Computed values

Compound	Space group	Case	Theory	Remark	Result	measured
ZrMo2O6 (zirconium molybdenum oxide)	P2_1/c	-	r²SCAN	-	formation energy from the elements -2.63 eV atom⁻¹	-
YMnC2	Amm2	-	r²SCAN	-	bulk modulus B 141 GPa	-
Nb2Cr4C3 (niobium chromium carbide)	P4/mmm	no spin	r²SCAN	-	formation energy from the elements -0.04 eV atom⁻¹	-
chalcopyrite ZnGeSb2	-	start: r²SCAN	GW (G₀W₀@r2SCAN)	-	calculated bandgap energy 0.45 eV	-
intermetallic MgVBe2	P3m1	-	r²SCAN	the magnetic order is undecided	maximum magnetic moment on an individual atom 1.82 μ_B; magnetisation μ0M 0.00 T; magnitude of the spin polarisation P at the Fermi energy 0.00 %	-
cupric sulfide	R-3m	-	r2SCAN+rVV10	-	formation energy from the elements -0.29 eV atom⁻¹	CuS (hexagonal, P63/mmc): formation enthalpy -53 kJ/mol
MnCo2CuInSi	Pmmn	-	r²SCAN	the magnetic order is undecided	maximum magnetic moment on an individual atom 3.23 μ_B; magnetisation μ0M 0.75 T; magnitude of the spin polarisation P at the Fermi energy 58 %; energy by which FM order is favored over the best competing order 0.0 meV per magnetic atom	-
MnSnS2 (manganese tin sulfide)	Pnma	-	r2SCAN+rVV10	-	formation energy from the elements -0.78 eV atom⁻¹	-
Ba2MnSi2O7Cl	P4bm	-	HSE06	-	average volume per atom 15.1 Å3/atom	volume 14.99 Å³/atom (300 K, diffraction)
Pb2PoS	R-3m	-	r²SCAN	-	bulk modulus B 47 GPa	-
Pb2TiO6 (lead titanium oxide)	P4_2/mnm	wavelength: 450, thickness: 1000, diameter: 30, bias: 2, gap: HSE06, bands: semilocal	HSE06, with r2SCAN's spin-orbit correction	-	calculated bandgap of the photodiode absorber 2.41 eV	-
NbMoO2 (niobium molybdenum oxide)	Pmn2_1	-	r²SCAN	-	theoretical density 7.23 g/cm3; energy above the convex hull of competing phases 138 meV/atom; cohesive energy of the solid 6.39 eV atom⁻¹; density of states at the Fermi energy 0.43 per eV per atom	-
Ti3SiO8	P-42_1m	-	r2SCAN+U	-	calculated bandgap energy 2.20 eV	-
InSnSiSb	Pc	-	r2SCAN+rVV10	-	formation energy from the elements -0.05 eV atom⁻¹	-
intermetallic Cs2AuSn	I-4c2	-	r²SCAN	-	theoretical density 5.63 g/cm3; energy above the convex hull of competing phases 42 meV/atom; cohesive energy of the solid 2.35 eV atom⁻¹	-
La6Gd2O11 (lanthanum gadolinium oxide)	P-3m1	-	r²SCAN	-	shear modulus G 38 GPa; Young's modulus 102 GPa	-